Simulation summary

Q: What does SevenNet-l3i5 (machine-learned potential) give for TiCo2Al (P4/mmm) (+1% biaxial strain in the (001) plane)?
A: The volume is 13 Å³/atom.

Task: estimate the Tersoff (force field) result for GeSi3 (P-4m2, #115) ((100) biaxial strain, ε = +2.4%).
Answer: volume 21 Å³/atom

Q: What does PBE give for wurtzite beryllium telluride (P6_3mc, #186)?
A: The volume is 23 Å³/atom.

Q: What does PBE give for cubic double perovskite MoZnSr2O6?
A: The volume is 13 Å³/atom.
In the lab, MoZnSr2O6 (I4/m) shows a volume of 12.46 Å³/atom (diffraction).

Q: What does PBE give for IrCo (R-3m)?
A: The volume is 13 Å³/atom.

Task: estimate the PBEsol result for Cd3PbSe4 (Amm2).
Answer: volume 31 Å³/atom

Q: What does r²SCAN give for PtIrGe2 (Pmn2_1, #31) (pressurized to 9 GPa)?
A: The volume is 15 Å³/atom.

Q: What does PBEsol give for VFe2Al (Fm-3m) (-4.5% uniaxial strain along [001])?
A: The volume is 11 Å³/atom.

Task: estimate the SevenNet-0 (machine-learned potential) result for LaCl3 (lanthanum chloride) (Fm-3m, #225).
Answer: volume 22 Å³/atom

Q: What does GFN1-xTB (tight binding) give for AlGaP2 (R3m, #160)?
A: The volume is 22 Å³/atom.

Task: estimate the rev-vdW-DF2 result for PbGaCa2 (Amm2, #38).
Answer: volume 29 Å³/atom

Task: estimate the PBEsol+D3(BJ) result for Al3LuO6 (R3, #146).
Answer: volume 9 Å³/atom